Calculated properties

- Zr3S4Se2, sheet: HSE calculated widest DOS gap near the Fermi level EF 1.515 eV, calculated energy separation between the highest filled and lowest empty states 1.515 eV
- Ti2SiGeO8 (Immm), V_O⁰ center (next to 1 Ge, 1 Si and 1 Ti), simulation box of 36 atoms: GGA-PBEsol calculated widest DOS gap near the Fermi level EF 0.904 eV, calculated energy separation between the highest filled and lowest empty states 0.904 eV
- LiAlH4 (Cmm2), under +0.75% of biaxial strain in the (110) plane: r²SCAN calculated widest DOS gap near the Fermi level EF 4.385 eV, calculated energy separation between the highest filled and lowest empty states 4.385 eV
- AlN, neutral Al vacancy in a sheet, 32-atom cell: optB88-vdW calculated widest DOS gap near the Fermi level EF 2.184 eV, calculated energy separation between the highest filled and lowest empty states 0.000 eV
- ilmenite-type lithium metaarsenate (R-3), Cl_O center, 1-in-24 replacement: HSE06@PBE (remark: doubtful: the cells may differ in a second way, such as a distortion that only some of them made, so their differences needn't come from the stated change) calculated widest DOS gap near the Fermi level EF 2.895 eV, calculated energy separation between the highest filled and lowest empty states 1.277 eV
- MgZn2O3 (P-3m1), Sb substituting for Mg, under +3% of biaxial strain in the (0001) plane ({111} on the underlying cubic axes), 1 in 4: GGA-PBEsol calculated widest DOS gap near the Fermi level EF 0.303 eV, calculated energy separation between the highest filled and lowest empty states 0.000 eV; vs measured: MgZn2O3 (alloy, P63mc): band gap 3.99 eV (film, optical transmission)
- GeSi5 (P-1), V_Si⁰ center (site 5 of 5), simulation box of 24 atoms: HSE06@PBE (remark: doubtful: the cell, or its vacuum, may be too small for this result) calculated widest DOS gap near the Fermi level EF 0.903 eV, calculated energy separation between the highest filled and lowest empty states 0.903 eV
- WMoSe4 (P-6m2): GGA-PBE calculated widest DOS gap near the Fermi level EF 0.781 eV, calculated energy separation between the highest filled and lowest empty states 0.781 eV; vs measured: Mo0.5W0.5Se2 (monolayer, P63/mmc): optical gap 1.65 eV (monolayer, 12 K, photoluminescence)
- In3P2As (I-4m2): PW91 calculated widest DOS gap near the Fermi level EF 0.423 eV, calculated energy separation between the highest filled and lowest empty states 0.423 eV
- Cs2TeI6 (Fm-3m), Hf substituting for Te, 1 in 4: GGA-PBEsol calculated widest DOS gap near the Fermi level EF 1.120 eV, calculated energy separation between the highest filled and lowest empty states 1.120 eV; vs measured: undoped Cs2TeI6 (Fm-3m): optical gap 1.59 eV (approximate, UV-visible diffuse reflectance)
- PbSb2O6 (P-31m), W substituting for Sb, 1 in 12: PBE0 (remark: doubtful) calculated widest DOS gap near the Fermi level EF 2.089 eV; vs measured: PbSb2O6 (P-31m): optical gap 3.54 eV (taking the edge as indirect, at an unstated temperature, by diffuse reflectance, on a powder)
- MoSSe (Cm), Cr_Mo center (next to 2 S and 4 Se), 1-in-8 replacement: HSE03 (remark: doubtful) calculated widest DOS gap near the Fermi level EF 1.040 eV, calculated energy separation between the highest filled and lowest empty states 1.040 eV; vs measured: MoSSe (Janus 1H monolayer, P3m1): optical gap 1.75 eV (monolayer, 77 K, photoluminescence)
- HfZrS4 (P-3m1), P_S center (site 3 of 4), 1-in-24 replacement: r²SCAN (remark: doubtful: the moment doesn't fit the electron count, so bands are partly filled on this k-mesh) calculated widest DOS gap near the Fermi level EF 0.433 eV, calculated energy separation between the highest filled and lowest empty states 0.000 eV
- Ga5AlP4As2 (P3m1), Pb_Ga center (site 3 of 5), 1-in-15 replacement: GGA-PBE calculated widest DOS gap near the Fermi level EF 0.407 eV, calculated energy separation between the highest filled and lowest empty states 0.000 eV
- SnBiSbTe4, neutral Te vacancy (next to 3 Bi and 3 Sn) in a sheet, 28-atom cell: HSE06@PBE calculated widest DOS gap near the Fermi level EF 0.370 eV, calculated energy separation between the highest filled and lowest empty states 0.228 eV
- ZnSiN2 (R3m), In substituting for Si, 1 in 7: RPBE calculated widest DOS gap near the Fermi level EF 0.749 eV, calculated energy separation between the highest filled and lowest empty states 0.000 eV
- dilithium selenide (Immm), (110) biaxial strain, ε∥ = +0.5%: B3LYP calculated widest DOS gap near the Fermi level EF 4.470 eV, calculated energy separation between the highest filled and lowest empty states 4.470 eV
- CdZnTe2 (P3m1): PW91 calculated widest DOS gap near the Fermi level EF 0.599 eV, calculated energy separation between the highest filled and lowest empty states 0.599 eV
- lanthanum(III) chloride (P-3), Se_Cl center, 1-in-18 replacement: GGA-PBE calculated widest DOS gap near the Fermi level EF 2.189 eV, calculated energy separation between the highest filled and lowest empty states 0.562 eV; vs measured: undoped LaCl3 (P63/m): optical gap 6.53 eV (10 K, luminescence excitation spectrum)
- germanium(IV) nitride (I-43d): LAK calculated widest DOS gap near the Fermi level EF 2.756 eV, calculated energy separation between the highest filled and lowest empty states 2.756 eV
- In3GaP4 (Amm2), Sn_In center (site 1 of 2), 8.33% Sn doping: revPBE+D3(BJ) calculated widest DOS gap near the Fermi level EF 0.624 eV, calculated energy separation between the highest filled and lowest empty states 0.000 eV; vs measured: In0.75Ga0.25P (P63mc): band gap 1.6 eV (nanostructure, 10 K, photoluminescence assigned to band-to-band emission)
- Rb3NbO8 (I-42m), N_O center (site 1 of 2), 1-in-16 replacement: GGA-PBEsol calculated widest DOS gap near the Fermi level EF 1.331 eV, calculated energy separation between the highest filled and lowest empty states 1.331 eV
- W2SSe3 (P3m1): GGA-PBE calculated widest DOS gap near the Fermi level EF 0.812 eV, calculated energy separation between the highest filled and lowest empty states 0.812 eV
- antifluorite lithia, V_Li⁰ center, simulation box of 48 atoms: PBE0 calculated widest DOS gap near the Fermi level EF 6.668 eV, calculated energy separation between the highest filled and lowest empty states 0.000 eV, total magnetization of the cell 1 Bohr magnetons, maximum atom-resolved spin moment 0.102 Bohr magnetons; vs measured: undoped Li2O (Fm-3m): optical gap 6.6 eV (optical absorption)